Computed values

rubidium potassium zinc oxide RbK3ZnO3 (P1) by HSE06 → calculated least direct gap 3.13 eV
radium strontium molybdenum oxide Ra2SrMoO6 (C2/m) by PBEsol → calculated least direct gap 2.25 eV
nickel chromium oxide NiCr2O4 (P2/m) by r²SCAN+U → calculated least direct gap 1.73 eV [experiment: NiCr2O4 (spinel, Fd-3m): optical gap 1.8 eV (ceramic, 298 K, UV-Vis absorption)]
sodium nickel oxide NaNiO2 (P21/c) by r²SCAN+U → calculated least direct gap 0.95 eV
IrI2Cl (C2/m) by HSE06 → calculated least direct gap 2.38 eV
Sm30O44(O2) (C2/m) by HSE06 (remark: 4f levels left out) → calculated least direct gap 5.01 eV
cesium lead gadolinium sulfide CsPbGdS4 (P21) by r²SCAN+rVV10 → calculated least direct gap 1.65 eV
BaCrHO2 (Ama2) by r2SCAN → calculated least direct gap 2.06 eV
CaHg(CO3)2 (R-3) by HSE06 → calculated least direct gap 4.62 eV
ScSbO4 (I-4) by HSE06 → calculated least direct gap 5.55 eV, density 2.34 g/cm³
scotlandite (PbSO3) by r²SCANh → calculated least direct gap 4.43 eV, calculated band gap with spin-orbit coupling 3.83 eV, density 6.51 g/cm³, energy above competing phases 112 meV/atom [experiment: density 6.44 g/cm³ (scotlandite, monoclinic, calculated from X-ray cell)]
Cs2Ni(PO4)(OH) (P21) by r2SCAN → calculated least direct gap 2.55 eV
HfMoO4(SeO3) (P3) by HSE06 → calculated least direct gap 5.41 eV
holmium vanadium oxide HoVO4 (I41/amd) by HSE06 (remark: 4f levels left out) → calculated least direct gap 4.48 eV [experiment: band gap 3.79 eV (optical absorption)]
PbHgF6 (R-3) by HSE06 → calculated least direct gap 3.08 eV
potassium sodium antimonide K2NaSb (F-43m) by HSEsol → calculated least direct gap 1.40 eV, density 2.87 g/cm³, energy above competing phases 36 meV/atom
AsBr3Cl2 (P63/mmc) by HSE06 → calculated least direct gap 1.45 eV
NaCuSe (P4/nmm) by HSE06 → calculated least direct gap 1.23 eV
Cs2PtAs2 (Cmcm) by HSEsol → calculated least direct gap 1.71 eV, density 6.14 g/cm³, energy above competing phases -50 meV/atom
K2Cu2GeS4 (P2/c) by HSE06 → calculated least direct gap 2.71 eV
francium radium chromium fluoride FrRaCrF5 (I4/mmm) by r²SCAN+U+rVV10 → calculated least direct gap 2.35 eV
thallium gold iodide TlAuI2 (I41/amd) by HSE06 → calculated least direct gap 2.85 eV
TlSrO2Cl (C2/m) by HSE06 → calculated least direct gap 3.34 eV
silver copper fluoride AgCuF5 (P-1) by HSE06 → calculated least direct gap 2.16 eV
ordered ZrBr1.5Cl0.5 (P21/m) by HSE06 → calculated least direct gap 1.03 eV
FeAl(PO4)2 (C2) by r2SCAN → calculated least direct gap 2.82 eV
SbB3S6 (R3) by HSE06 → calculated least direct gap 3.28 eV
Ba3(ClO4)2Cl4 (Imm2) by HSE06 → calculated least direct gap 6.89 eV
elpasolite Rb2NaAlF6 (Fm-3m) by HSE06 → calculated least direct gap 9.46 eV
nickel palladium fluoride NiPdF4 (I41md) by r²SCAN+U → calculated least direct gap 2.00 eV
Th2AsON (Cmmm) by HSE06 → calculated least direct gap 1.23 eV, calculated band gap with spin-orbit coupling 1.04 eV, density 9.66 g/cm³, energy above competing phases 22 meV/atom
RhSBr5 (P-1) by HSE06 → calculated least direct gap 2.53 eV